Calculated properties

Q: What does PBEsol give for neutral tellurium on the bismuth site (next to 1 Se and 5 Te) in a sheet of ordered BiSbSe0.5Te2.5 (20-atom host supercell, chemical potentials taken from the elemental phases)?
A: The E_f is 1.14 eV.

Task: estimate the PBE result for the (110) surface of Fe2PtNi in Pmmm (6.3 Å film).
Answer: E_vac − EF 4.88 eV

Q: What does PBE give for the (111) facet of fluorite-type cobalt disilicide in Fm-3m, #225 (6.2 Å thick film) (remark: doubtful: it includes the strain energy of another functional's geometry)?
A: The surface energy σ is 1.41 J/m2.

Q: What does PBEsol give for a neutral O vacancy (next to 1 Mg and 3 Zn) in MgZnO2 in Cm (under +3% of biaxial strain in the (11-20) plane, 32-atom cell, from the pure elements)?
A: The E_f is 4.36 eV.

Q: What does PBE+D3(BJ) give for a sheet of 4H-gallium monoselenide (layer count 3)?
A: The hole conductivity effective mass (directional harmonic mean) is 1.773 m_e.

Q: What does PBE give for the (001) facet of ε-iron monosilicide in P213, #198 (8.8 Å thick film) (remark: doubtful: it includes the strain energy of another functional's geometry)?
A: The surface energy σ is 2.40 J/m2.

Q: What does r2SCAN give for the (100) facet of orthorhombic ruthenium diboride (7.1 Å thick film)?
A: The mean nearest-neighbor separation is 1.883 Å, the slab thickness between the outermost nuclei is 5.578 Å and the shortest interatomic distance is 1.713 Å.

Q: What does PBEsol give for CoPtNi6Si8 in Pm?
A: The density of states within about 0.4 eV of the Fermi energy is 0.275 states/eV per atom and the mixing enthalpy with respect to Pm PtNi3Si4 and Pm CoNi3Si4 is -5.050 meV atom⁻¹.

Task: estimate the r2SCAN result for intermetallic CoIr2 in C2/c, #15.
Answer: density of states within about 0.2 eV of the Fermi energy 1.096 states/eV per atom and spin polarization P close to the Fermi level -2.24 %

Q: What does PBEsol give for intermetallic NbCr2 in P63/mmc, #194?
A: The atomic volume is 13.5 Å3/atom.
In experiments on NbCr2 (Fd-3m), the volume is 14.13 Å³/atom (diffraction).

Task: estimate the r2SCAN result for a neutral Sn-on-Se antisite in TiSn3S4Se4 in C2/m (24-atom cell).
Answer: density of states within about 0.4 eV of the Fermi energy 0.271 states/eV per atom

Q: What does PBEsol give for the (001) facet of ordered RuGe0.5Si0.5 in P21, #4 (14.3 Å thick film)?
A: The E_vac − EF is 4.64 eV.

Task: estimate the PBEsol result for a sheet of NbS2 (niobium(IV) sulfide).
Answer: E_vac − EF 6.11 eV

Task: estimate the PBEsol result for the (100) facet of SrPd2As2 (strontium palladium arsenide) in P4/nmm, #129 (6.6 Å thick film).
Answer: density of states within about 0.2 eV of the Fermi energy 0.669 states/eV per atom

Q: What does PBEsol give for the (11-20) facet of CuPt-ordered In0.5Ga0.5As (8.3 Å thick film)?
A: The surface energy σ is 0.56 J/m2.

Q: What does MACE-MPA-0+D3(BJ) (machine-learned potential) give for ZnInAlO4 (zinc indium aluminum oxide) in Imma, #74?
A: The bulk modulus B is 169 GPa.